Computed values

Formula, Symmetry, Theory, Remark, Result, experiment
OsVF8, "P-1, #2", r²SCAN+U, -, ΔEf -2.39 eV/atom, -
KAg6F3, R-3m, r²SCAN, -, ΔEf -1.04 eV/atom, -
Cs2AgAlF6, R-3m, r²SCAN, -, V/N 17.4 A^3/atom, -
Ti2Ni2GeSi, "Pmc2_1, #26", GGA-PBE, -, net magnetization 0.00 μ_B/atom, -
Ba2MgMoO6, "Fm-3m, #225", r²SCAN+U, -, net magnetization 0.00 μ_B/atom, -
Li2PtAl, "F-43m, #216", r²SCAN+rVV10, -, V/N 13.5 A^3/atom, volume = 13.47 Å³/atom (diffraction)
CuF3, "R-3c, #167", GGA-PBE, -, calculated band gap Eg 0.80 eV, -
VO, "C2/m, #12", r²SCAN, -, calculated minimum direct band gap 1.56 eV, -
Na5La6O6Br13, "Cmm2, #35", HSE06, -, calculated minimum direct band gap 1.31 eV, -
CrTi2O6, "P4_2/mnm, #136", r²SCAN+U+rVV10, -, calculated band gap Eg 0.33 eV, -
Cr2NiB2, Immm, r²SCAN, -, compression modulus 216 GPa, -
PrMnCo4, "P6_3/mmc, #194", r²SCAN, 4f moments left out, maximum local magnetic moment 3.32 μB; saturation magnetisation μ_0M_s 1.24 T; magnitude of the spin polarisation P at the Fermi energy 46 %; E(lowest non-FM order) − E(FM) 149 meV per magnetic atom, -
Cs2CaF4, "I4/mmm, #139", GGA-PBE, -, ΔEf -3.23 eV/atom, -
MnBi2, "I4/mcm, #140", GGA-PBE, -, maximum local magnetic moment 3.51 μB; saturation magnetisation μ_0M_s 0.53 T; magnitude of the spin polarisation P at the Fermi energy 14 %; E(lowest non-FM order) − E(FM) 64 meV per magnetic atom, -
Pb2LuTaO6, "R3, #146", r²SCAN, -, V/N 14.3 A^3/atom, -
Bi2Fe2Al2O9, "Pbam, #55", r²SCAN, -, net magnetization 0.00 μ_B/atom, -
Ba(OH)2·H2O, "Pm, #6", "PBEsol, harmonic", -, "lowest Γ-point optical phonon frequency (PBEsol, negative if imaginary) 88 cm⁻¹; highest zone-centre vibrational frequency in PBEsol neglecting LO–TO splitting 3678 cm⁻¹; lowest cell-doubling zone-boundary phonon frequency from PBEsol (imaginary frequencies given as negative) -104 cm⁻¹; most negative phonon frequency (PBEsol, 0 if no imaginary modes) -104 cm⁻¹; maximum phonon frequency (PBEsol) 3683 cm⁻¹", -
Pt2PdSi, Imma, r²SCAN, -, net magnetization 0.00 μ_B/atom, -
SrCa2P2, "P-3m1, #164", HSEsol, -, calculated minimum direct band gap 2.67 eV; ρ 2.74 g/cm³, -
W4Al, "R-3m, #166", GGA-PBE, -, ΔEf 0.00 eV/atom, -
CaCdSn, "F-43m, #216", r²SCAN, -, ρ 5.36 g/cm³; cohesive energy (E_coh) 2.63 eV/atom; N(EF) 0.09 per eV per atom, -
hexagonal Ta2O5, -, HSE06, -, calculated band gap Eg 2.52 eV, "Ta2O5 (Amm2): band gap = 4.0 eV (powder, diffuse reflectance)"
EuP2O3N2, "C2, #5", "r²SCAN+U, with Eu²⁺ and U = 5 eV", -, energy position of the first unoccupied 4f state from r²SCAN+U 12.1 eV; highest filled 4f level in r2SCAN+U 1.4 eV, -
BaSi2O5, "Pnma, #62", DD-r²SCANH with spin-orbit coupling, -, calculated band gap Eg 8.77 eV, -